Calculated properties

| Crystal | Space group | System | Method | Result | measured |
|---|---|---|---|---|---|
| InLaSb<sub>2</sub>Te<sub>6</sub> | Imm2, #44 | - | SevenNet-l3i5 (machine-learned potential) | lowest zone-centre optic mode frequency (negative when imaginary) -65.50 cm⁻¹ | - |
| cubic BaSi<sub>2</sub> | - | - | PET-OMAD-S (machine-learned potential) | cell volume per atom 25 Å³ per atom | BaSi2 (P-3m1): volume = 25.20 Å³/atom (diffraction) |
| AuMoZrHf | P4mm, #99 | on the lattice of HfZrMoRh | HSE06 hybrid DFT | theoretical electronic band gap 0.0 eV | - |
| MgSc<sub>2</sub>O<sub>4</sub> | R3m, #160 | - | DFT (PBEsol) | compression modulus 150 GPa | - |